DFT results

body-centered cubic silver, under 7.5 GPa | DFT-LDA | volume per atom: 15.3 Å³/atom [measured: Ag (Fm-3m) at ambient pressure: volume = 17.06 Å³/atom (diffraction)]
Hf4MgGaN2 (P-6m2) | optB88-vdW | volume per atom: 16.3 Å³/atom
zinc telluride (P6_422), under 4 GPa | DFT (PBEsol) | volume per atom: 23.6 Å³/atom [measured: ZnTe (F-43m) at ambient pressure: volume = 28.08 Å³/atom (diffraction)]
AsS2 (P-3m1) | r²SCAN+D3(BJ) | volume per atom: 19.9 Å³/atom
CuAuAl2Se4 (I-4) | DFT (r2SCAN) | volume per atom: 22.8 Å³/atom
Mg2Hg3Zn2Te7 (R3m), under biaxial strain of -0.75% in the (10-10) plane | SevenNet-0+D3(BJ) (machine-learned potential) | volume per atom: 32.2 Å³/atom
ZrTi3B2 (P-1), under biaxial strain of -1.5% in the (100) plane | DFT (PBEsol) | volume per atom: 13.3 Å³/atom
Ti3MoSi4C8 (R3m) | DFT (r2SCAN) | volume per atom: 11.7 Å³/atom
NaBe2Zn2P3 (C2/m), R-3m ordering, 67% unlike pairs | hybrid DFT (HSE06) | volume per atom: 16.8 Å³/atom
MgCr3VS8 (R3m) | DFT (r2SCAN) | volume per atom: 18.8 Å³/atom
Cu2In2SnSb (R3m) | MACE-MPA-0 (machine-learned potential) | volume per atom: 23.0 Å³/atom
La2Rh3Cd (R-3m) | DFT (r2SCAN) | volume per atom: 20.2 Å³/atom
arsenic trisulfide (P2_1/m) | PET-MAD-S 1.6+D3(BJ) (machine-learned potential) | volume per atom: 22.2 Å³/atom [measured: As2S3 (P21/c): volume = 23.38 Å³/atom (diffraction)]
Cr2OTeCl2 (Pmmn), under 1 GPa | rVV10 | volume per atom: 19.9 Å³/atom
Rb2LiAsF6 (Fm-3m) | PET-OMat-S+D3(BJ) (machine-learned potential) | volume per atom: 14.9 Å³/atom
Sr2PtAl (R3m) | MACE-MPA-0 (machine-learned potential) | volume per atom: 34.0 Å³/atom